{"compound": "Cs2ZnSi", "space_group": "Cmcm, No. 63", "system": "-1% (001) biaxial strain", "method": "BEEF-vdW", "directional harmonic mean hole mass ⟨1/mh*⟩⁻¹ [m_e]": 0.648, "energy relative to the unstrained structure [meV/atom]": 0.678, "average in-plane stress (tensile positive) [GPa]": -0.230}
{"compound": "Zr4TaC5", "space_group": "I4/m, No. 87", "method": "BEEF-vdW", "formation energy per atom [eV/atom]": -0.89}
{"compound": "HfV2C2", "space_group": "P3m1, No. 156", "system": "in the unit cell of HfTi2C2", "method": "DFT (PBEsol)", "net magnetic moment μ [μB/atom]": 0.11}
{"compound": "SrWPO2", "space_group": "P4/mmm", "system": "at 4 GPa", "method": "vdW-DF-cx", "DOS near EF (about ±0.2 eV) [states/eV per atom]": 0.257}
{"compound": "Y6Al3O2", "space_group": "I4/mmm", "method": "r2SCAN meta-GGA", "DOS near EF (about ±0.4 eV) [states/eV per atom]": 0.478, "GH [GPa]": 31.72, "E_VRH [GPa]": 82.59, "elastic tensor component C11 [GPa]": 116.0, "elastic tensor component C12 [GPa]": 57.31, "elastic tensor component C13 [GPa]": 45.56}
{"compound": "hexagonal Laves phase PuOs2", "system": "under +2.25% shear between [1-100] and [11-20]", "method": "DFT (PBEsol)", "average nearest-neighbor distance [angstrom]": 2.733, "min. Os–1NN distance [angstrom]": 2.548, "longest Os–neighbour distance in the first coordination sphere [angstrom]": 2.729}
{"compound": "Ag3TlTiS4", "space_group": "P-43m, No. 215", "method": "DFT (PBEsol)", "elastic tensor component C44 [GPa]": 3.55, "polycrystalline Poisson's ratio ν (Hill average)": 0.421, "longitudinal sound speed in the polycrystalline material [km/s]": 3.186, "aggregate shear-wave velocity VS [km/s]": 1.177, "ΘD (elastic) [K]": 136.9}
{"compound": "MnPt2Co3", "space_group": "C2/m", "method": "DFT (PBEsol)", "DOS near EF (about ±0.2 eV) [states/eV per atom]": 1.542, "spin polarization near the Fermi level [%]": -23.77, "largest single-site spin moment (m_max) [μB]": 2.888}
{"compound": "TiRu2Pt", "space_group": "P4/mmm, No. 123", "method": "PET-OMat-S (machine-learned potential)", "formation energy per atom [eV/atom]": -0.47}
{"compound": "W2Co3Ni3", "space_group": "R32, No. 155", "system": "+0.75% (0001) biaxial strain", "method": "DFT (PBEsol)", "DOS near EF (about ±0.2 eV) [states/eV per atom]": 0.764, "energy relative to the unstrained structure [meV/atom]": 1.764, "average in-plane stress (tensile positive) [GPa]": 3.287}
{"compound": "Gd2BiO2", "space_group": "I4/mmm", "system": "+2% biaxial strain in the (001) plane", "method": "HSE12s", "net magnetic moment μ [μB/atom]": 2.81}
{"compound": "Li2MnSiSe4", "space_group": "I-42m", "system": "+1.5% biaxial strain in the (001) plane", "method": "DFT (PBEsol)", "atomic volume [Å³/atom]": 22.8}
{"compound": "Sr2ZrRuO6", "space_group": "Fm-3m, No. 225", "method": "DFT (PBEsol)", "remark": "without LO-TO splitting", "highest phonon wavenumber at q = 0 (without LO–TO splitting) [cm^-1]": 833}
{"compound": "C10H24P2O4", "space_group": "C2/m, No. 12", "method": "rVV10", "me* [m_e]": 1.98}
{"compound": "TaPt6Pb", "space_group": "Amm2, No. 38", "system": "+1% (100) biaxial strain", "method": "EAM (force field)", "remark": "doubtful: it relaxed to a cell whose proportions differ from the given one's by over 8%", "average in-plane stress (tensile positive) [GPa]": 0.488}
{"compound": "Ga4SbAs3", "space_group": "Cm, No. 8", "system": "uniaxial strain ∥ [001]: +3%, transverse dimensions constant", "method": "MACE-MPA-0 (machine-learned potential)", "energy relative to the unstrained structure [meV/atom]": 6.563, "uniaxial stress σ (positive in tension) [GPa]": 2.705}
{"compound": "YbPt", "space_group": "Pm-3m, No. 221", "method": "TPSS", "atomic volume [Å³/atom]": 19.4, "measured": "YbPt (Pnma): volume = 20.63 Å³/atom (diffraction)"}
{"compound": "L12 TiCo3", "system": "+1.5% (110) biaxial strain", "method": "r2SCAN meta-GGA", "remark": "doubtful", "atomic volume [Å³/atom]": 11.8, "measured": "unstrained TiCo3 (Pm-3m): volume = 11.38 Å³/atom (diffraction)"}
{"compound": "Ni3CuInBi", "space_group": "P3m1, No. 156", "method": "PBEsol+DMFT", "calculated band gap [eV]": 0.00}
{"compound": "Zn3PdGa2Al3", "space_group": "P-62m, No. 189", "method": "optB88-vdW", "remark": "doubtful", "DOS near EF (about ±0.2 eV) [states/eV per atom]": 0.382}
{"compound": "pyrite-type SiN2", "system": "+1.2% (001) biaxial strain", "method": "optB86b-vdW", "calculated direct band gap [eV]": 5.761}
{"compound": "Ti2Sn", "space_group": "P63/mmc, No. 194", "system": "under +1.2% shear between [1-100] and [0001]", "method": "r2SCAN meta-GGA", "energy relative to the unstrained structure [meV/atom]": 0.467, "shear stress σs [GPa]": 0.683}
{"compound": "silver(I) dicyanamide", "space_group": "Pnma, No. 62", "method": "DFT (PBEsol)", "atomic volume [Å³/atom]": 15.1, "measured": "volume = 14.53 Å³/atom (diffraction)"}
{"compound": "Sr2ScIn3O8", "space_group": "R-3m, No. 166", "method": "MACE-MPA-0 (machine-learned potential)", "formation energy per atom [eV/atom]": -2.43}
{"compound": "ZnFeCr3AlSe8", "space_group": "R3m, No. 160", "method": "DFT (PBEsol)", "remark": "not the ground state", "DOS near EF (about ±0.4 eV) [states/eV per atom]": 0.368, "spin polarization near the Fermi level [%]": -33.32, "largest single-site spin moment (m_max) [μB]": 3.108}
{"compound": "CdCrSi4O10", "space_group": "P4/ncc, No. 130", "method": "HISS", "lowest ω_opt(Γ) (< 0 if imaginary) [cm^-1]": 45.22}
{"compound": "Ga4N2PAs", "space_group": "Cm, No. 8", "method": "DFT (PBEsol)", "atomic volume [Å³/atom]": 16.1}
{"compound": "TiTa2Mo", "space_group": "Fm-3m", "method": "DFT (PBEsol)", "bulk modulus B [GPa]": 201}
{"compound": "Sn4Si7C", "space_group": "Pm, No. 6", "system": "+2% (010) biaxial strain", "method": "r2SCAN meta-GGA", "atomic volume [Å³/atom]": 23.0}
{"compound": "WPO4", "space_group": "Cmcm", "system": "at 15 GPa", "method": "r2SCAN meta-GGA", "remark": "doubtful: a missing or small moment may come from starting with too little spin, or none", "DOS near EF (about ±0.4 eV) [states/eV per atom]": 0.514}
{"compound": "SnS2", "system": "sheet, +3% biaxial strain in its plane", "method": "SCAN", "calculated direct band gap [eV]": 2.144}
{"compound": "Ti2V2C3", "space_group": "R3m", "method": "r2SCAN meta-GGA", "DOS near EF (about ±0.2 eV) [states/eV per atom]": 0.430}